r2SCAN+DMFT at 600 K with no U on the anions, paramagnetic, from the conductivity under 0.5 eV run on VIrO₅ (C2/c, monoclinic), double counting: following, kelvin: 600, wavelength: 365 finished: DMFT plasma energy from the partial conductivity sum rule with a cutoff of 0.5 eV = 3.04 eV
r2SCANh run on ilmenite-type MgGeO3 (R-3) finished: static dielectric constant = 10.0 [experimental value: MgGeO3 (Pbca): static permittivity = 6.8 (polycrystal, microwave dielectric measurement)]